Calculated properties

- Zn₂AgBa [R3m]: PET-OMAD-S (machine-learned potential) (remark: without LO-TO splitting) highest zone-center phonon 181 cm-1
- Ni₂LaBaP₂ [P3̄m1]: GGA-PBEsol bulk modulus 94 GPa
- Ge₂Sn₅Si [Cmm2]: HSE volume 31.6 Å³/atom
- Au5Ag [P-62m]: PET-OMAD-S (machine-learned potential) lowest optical phonon at the zone centre (negative if imaginary) 49.45 cm⁻¹
- Au₂Pt₃ [P3̄m1], +1% biaxial strain in the (11-20) plane: r²SCAN strain normal to the (11-20) plane -0.993 %
- ZnHg₄Se₂Te₃ [Imm2], +1.5% shear strain between [001] and [010]: HSEsol energy relative to the unstrained cell 0.514 meV/atom, shear stress 0.361 GPa
- Cd₄As₃P₅ [P2]: LDA hole mass (harmonic mean over directions) 0.190 m_e, shear modulus (Hill average) 27.54 GPa, Young's modulus (Hill average) 71.01 GPa, highest zone-centre vibration of the computed cell 440.2 cm⁻¹, energy of mixing from CdAs2 and CdP2 in the I4122 structure 16.55 meV/atom, Poisson's ratio (Hill average) 0.289
- CuCNTe [R3m]: DD-r²SCANH calculated smallest direct gap 2.960 eV
- InYSc₆O₁₂ [R3̄]: HSEsol bulk modulus 186 GPa
- AlZn₄Sc [F4̄3m]: HSE volume 16.5 Å³/atom
- AgIrCaBaN [Imma]: HSE calculated band gap 0.00 eV
- Ni₂V₃ [I4/mmm], +1% uniaxial strain along [001]: r²SCAN volume 12.0 Å³/atom
- NaC₂Se₂ [C2/m]: GW (G0W0@PBEsol) calculated band gap 1.74 eV
- S [Cmcm], at 6 GPa: rVV10 (remark: without LO-TO splitting) highest zone-center phonon 717 cm-1 [observed: S (orthorhombic S8, Fddd) at ambient pressure: highest zone-centre phonon 470 cm⁻¹ (powder, Raman)]
- Ti₂PbCaO₆ [P4mm]: OFR2 calculated band gap 2.14 eV
- PbSr₃S₄ [P4/mmm]: SevenNet-0 (machine-learned potential) formation energy -1.75 eV/atom